Calculations on Mg₄BiSbP₂O₁₂ (#38) with DD-r2SCANH yield a calculated VBM–CBM gap of 5.99 eV.
With hybrid DFT (HSE06), we obtain for Ba₂In₃Bi₂(100) (#12) (film thickness 17.3 Å) a calculated VBM–CBM gap of 0.00 eV.
With mBEEF, we obtain for Hf₂Au₈Zn(001) (#71) (film thickness 6.3 Å) (remark: doubtful) an E_vac − E_F of 4.62 eV.
Calculations on Y₄SnC₂Bi (#187) with DFT (r2SCAN) yield a unit cell dimension a of 3.666 angstrom, a lattice constant c of 15.57 angstrom, a theoretical density of 6.482 g/cm^3, a mean distance to the closest neighbouring atom of 2.700 angstrom and a shortest nearest-neighbor distance of 2.477 angstrom.
Calculations on Al on the Si site (site 4 of 5) in GeSi₅C₆ (#8) (with 6.67% aluminum) with r2SCAN+D3(BJ)-ATM yield a D(E) averaged from about 0.4 eV below to about 0.4 eV above E_F of 0.061 states/eV per atom.
With BEEF-vdW, we obtain for PtCoGe(11-20) (#156) (film thickness 4.0 Å) (remark: doubtful: it includes the strain energy of another functional's geometry) a γ_surf of 1.09 J/m2.
Calculations on BaLa₂Pt (#166) with DFT-PBEsol yield a D(E) averaged from about 0.4 eV below to about 0.4 eV above E_F of 1.398 states/eV per atom.
Calculations on O on the B site (site 2 of 4) in β-B₃Si (1 of 48 replaced) with SevenNet-0 (machine-learned potential) yield a substitutional energy of 0.12 eV.
Calculations on TiPd₄(001) (#87) (film thickness 7.7 Å) with BLYP yield a D(E) averaged from about 0.2 eV below to about 0.2 eV above E_F of 0.792 states/eV per atom.
With PBEsol+DMFT, we obtain for ordered Ta₀.₆₂₅Nb₀.₃₇₅C (#166) a largest paramagnetic-state d-shell local moment at long times of 0.047 Bohr magnetons and an instantaneous d-shell moment (maximum over sites) of 1.658 Bohr magnetons.
Calculations on CdSbO₂Cl(110) (#11) (film thickness 9.9 Å) with r2SCAN+rVV10 yield an IP of 6.54 eV.
With HISS, we obtain for Ba₃FeSn₂O₉ (#164) a net magnetization of 0.27 μ_B/atom.
Calculations on Mg₂ScPd₃ (#123) with hybrid DFT (HSE06) yield a D(E) averaged from about 0.4 eV below to about 0.4 eV above E_F of 0.364 states/eV per atom.
Calculations on Sr₈BiSb₂AsBr₄ (#6) with DFT-PBEsol yield a formation energy from the elements of -1.52 eV/atom.
With DFT-PBEsol, we obtain for the (100) surface of Mg2LaPd2 (I4/mmm) (10.3 Å film) (remark: doubtful) a D(E) averaged from about 0.2 eV below to about 0.2 eV above E_F of 0.463 states/eV per atom.
Calculations on FeAuZn(110) (#129) (film thickness 8.3 Å) with HSE12s (remark: doubtful: it includes the strain energy of another functional's geometry) yield a γ_surf of 0.98 J/m2.
With DFT (r2SCAN), we obtain for the (11-20) surface of Mg2PbS3 (P-3m1) (3.8 Å film) a γ_surf of 0.36 J/m2.
With DFT-PBEsol, we obtain for Bi on the Al site (next to 10 Al and 2 Mo) in MoAl₅ (#167) (with 10% bismuth) a D(E) averaged from about 0.4 eV below to about 0.4 eV above E_F of 0.437 states/eV per atom.
With HISS, we obtain for In on the Al site in C54 RuAl₂ (1 of 32 replaced) a calculated widest band gap in the vicinity of the Fermi level of 0.721 eV and a calculated HOMO-LUMO energy gap ΔE_HL of 0.721 eV. Experiment gives undoped RuAl2 (Fddd) a band gap of 0.3 eV (polycrystal, 95% dense, Arrhenius fit of resistivity above 500 K).
With DFT (r2SCAN), we obtain for TiCu₄ZnAl₂ (#123) a D(E) averaged from about 0.4 eV below to about 0.4 eV above E_F of 0.378 states/eV per atom.
Calculations on GaBi₂ (#139) with DFT-PBEsol yield a K_0 of 47 GPa.
With DFT (r2SCAN), we obtain for Pt₅Cu₃ (#166) a D(E) averaged from about 0.4 eV below to about 0.4 eV above E_F of 0.697 states/eV per atom.
Calculations on a neutral Nb-on-Ti antisite in TiNb2 (I4/mmm) (27-atom cell, Nb-rich) with DFT (r2SCAN) yield an E_f of -0.04 eV.
Calculations on a neutral Te vacancy defect (3-fold site) in Nb₂Te₃ (#11) (calculated in a cell of 30 atoms) with HSE12s yield a D(E) averaged from about 0.4 eV below to about 0.4 eV above E_F of 0.398 states/eV per atom.
With DFT (r2SCAN), we obtain for Sc₄BiAsSe₂ (#10) a D(E) averaged from about 0.4 eV below to about 0.4 eV above E_F of 0.446 states/eV per atom.
Calculations on Al on the Fe site (site 2 of 3) in Fe₅Pt₄Ni₇ (#47) (with 20% aluminum) with DFT (LDA) yield a D(E) averaged from about 0.4 eV below to about 0.4 eV above E_F of 0.994 states/eV per atom, a degree of spin polarisation around E_F of -46.77 %, a M_tot per cell of 16.44 Bohr magnetons and a maximum local spin moment of 2.920 Bohr magnetons.
With rVV10, we obtain for a neutral Se vacancy defect (site 3 of 3) in HfPt₄S₄Se₆ (#12) (calculated in a cell of 30 atoms) a D(E) averaged from about 0.4 eV below to about 0.4 eV above E_F of 0.257 states/eV per atom.
With hybrid DFT (HSE06), we obtain for CaAg₂TeSe₄(110) (#74) (film thickness 8.5 Å) an electron affinity (EA) of 4.59 eV.
With hybrid DFT (HSE06), we obtain for CdAl₄As₂P₂S (#6) (remark: doubtful: it includes the strain energy of another functional's geometry) a ΔH_mix relative to CdAl₄P₄S (R3m) and CdAl₄As₄S (R3m) of 4.726 meV/atom.
Calculations on VIrCoAl(110) (#216) (film thickness 8.3 Å) with PBEsol+DMFT yield a calculated VBM–CBM gap of 0.00 eV.
Calculations on the (001) surface of Ti3MoPt (Cmcm) (8.8 Å film) with DFT (LDA) yield an E_vac − E_F of 4.22 eV.
Calculations on TiAuAlGa (Pmmm) with DFT (r2SCAN) yield a D(E) averaged from about 0.4 eV below to about 0.4 eV above E_F of 0.457 states/eV per atom and a ΔH_mix relative to TiAuAl₂ (P4/mmm) and TiAuGa₂ (P4/mmm) of -2.530 meV/atom.